Simulation summary

| crystal | symmetry | case | theory | remark | result | measured |
|---|---|---|---|---|---|---|
| Ti₄Al₂CO | P3̄m1 | - | DFT (PBE) | - | Fermi-level density of states 0.412 states/eV per atom | - |
| In₂Ga₃Sb₅ | R3m | - | DFT (LDA) | - | volume 30.2 A^3/atom | - |
| VN (vanadium(III) nitride) | I4/mmm | - | DFT (PBE) | - | magnetization M 0.00 μB/atom | - |
| Hf₂W | Fmmm | - | MACE-MPA-0 (machine-learned potential) | without LO-TO splitting | highest Γ-point phonon frequency 134 cm^-1 | - |
| Ni2GaBi | Pmc21 | +2.4% uniaxial strain along [001] | DFT (PBEsol) | - | longest Bi–neighbour distance in the first coordination sphere 2.677 Å; average transverse strain -1.048 % | - |
| delafossite CuScO2 | R-3m | - | DFT (PBEsol) | - | density 4.627 g/cm^3; mean NN distance 1.891 Å; unit cell dimension a 3.207 Å; lattice parameter c 16.98 Å; avg. NN distance at the Sc site (6 neighbors) 2.111 Å | a = 3.216, c = 17.089 Å (diffraction) |
| BaSrCaMgSi₂O₈ | P3m1 | +1.5% uniaxial strain along [0001] | DFT (PBE) | - | volume 13.3 A^3/atom | - |
| MgSnN2 | R3m | on the lattice of MgGeN2 | PET-OMAD-S (machine-learned potential) | - | minimum optical phonon frequency ω_min at the Γ point (imaginary modes negative) 86.83 cm^-1 | - |
| MnFe₄ | I4/mmm | - | DFT (PBE) | doubtful | unit cell dimension a 2.446 Å; lattice parameter c 18.93 Å; density 8.160 g/cm^3; mean NN distance 2.446 Å; shortest Mn nearest-neighbour distance 2.446 Å; longest Mn–neighbour distance in the first coordination sphere 2.489 Å | - |
| NiFe2Cr2O8 | Cmce | - | PBE+U | - | volume 11.2 A^3/atom | - |
| ZrSn3S8 | - | sheet, +2.4% biaxial strain in its plane | DFT (LDA) | - | E_vac − E_VBM 6.93 eV | - |
| TiO2(B) | C2/m | at 6 GPa | GFN1-xTB (tight binding) | - | volume 10.2 A^3/atom | TiO2 (P42/mnm) at ambient pressure: volume = 10.39 Å³/atom (diffraction) |
| LaBiAl₂O₆ | P4/nbm | - | DFT (r2SCAN) | - | effective mass of electrons 0.59 m0 | - |
| Sr4Hf3O10 | I4/mmm | - | SevenNet-0 (machine-learned potential) | - | heat of formation -3.33 eV atom⁻¹ | - |
| TaVO₅ | P2₁/m | - | DFT (PBE) | - | unit cell dimension a 3.969 Å; b 3.746 Å; lattice parameter c 12.49 Å; density 5.576 g/cm^3; mean NN distance 1.802 Å; conventional unit cell angle β 90.12 degrees | - |
| CrP (chromium(III) phosphide) | P6₃/mmc | started as wurtzite | DFT (PBEsol) | - | density of states N(E) averaged over approximately EF ± 0.2 eV 0.832 states/eV per atom; spin polarization near the Fermi level 41.67 %; largest single-site spin moment (m_max) 1.065 Bohr magnetons; structural energy difference relative to the Pnma form 584.4 meV/atom | - |